{"formula": "MnFe5CoGe", "sg": "P2/m", "case": "+2% biaxial strain in the (100) plane", "xc": "DFT-PBEsol", "cell volume per atom [A^3/atom]": 11.4}
{"formula": "Cd5SnS5Te", "sg": "P3m1", "xc": "SevenNet-l3i5 (machine-learned potential)", "cell volume per atom [A^3/atom]": 22.9}
{"formula": "cubic BaTiO₃", "case": "biaxial ε∥ = -0.8%, (001) plane", "measured": "unstrained BaTiO3 (Pm-3m): volume 12.86 Å³/atom (diffraction)", "xc": "PET-MAD-S 1.6 (machine-learned potential)", "cell volume per atom [A^3/atom]": 12.6}
{"formula": "hexagonal Bi₂Si₃O₉", "sg": "P6₃/m, No. 176", "xc": "PET-MAD-S 1.6+D3(BJ) (machine-learned potential)", "cell volume per atom [A^3/atom]": 13.6}
{"formula": "tetragonal Mn₂IrNi₃Ga₂", "sg": "P4̄m2, No. 115", "xc": "DFT-PBEsol", "remark": "doubtful: it relaxed to a cell whose proportions differ from the given one's by over 8%", "cell volume per atom [A^3/atom]": 12.3}
{"formula": "TiSiC2", "sg": "P63mc", "xc": "PET-OMat-S (machine-learned potential)", "cell volume per atom [A^3/atom]": 11.9}
{"formula": "Lu4Te3S4", "sg": "C2/m", "xc": "PET-OMat-S (machine-learned potential)", "cell volume per atom [A^3/atom]": 26.4}
{"formula": "Mg2AgAlTe4", "sg": "I-42m", "case": "-0.5% biaxial strain in the (100) plane", "xc": "BEEF-vdW", "cell volume per atom [A^3/atom]": 33.4}
{"formula": "orthorhombic Ta₃Ti₂W₃", "sg": "Immm, No. 71", "case": "under uniaxial strain of -0.8% in the [001] direction", "xc": "DFT-PBEsol", "cell volume per atom [A^3/atom]": 16.4}
{"formula": "tetragonal Pt₄Ni₅", "sg": "I4/mmm, No. 139", "xc": "DFT-PBEsol", "cell volume per atom [A^3/atom]": 12.6}
{"formula": "tetragonal Rh₈Au", "sg": "I4/mmm, No. 139", "case": "biaxial ε∥ = -3%, (001) plane", "xc": "DFT-PBEsol", "cell volume per atom [A^3/atom]": 13.6}
{"formula": "orthorhombic YTaO₄", "sg": "Cmc2₁, No. 36", "measured": "YTaO4 (P2/c): volume 12.21 Å³/atom (diffraction)", "xc": "SevenNet-l3i5 (machine-learned potential)", "cell volume per atom [A^3/atom]": 13.6}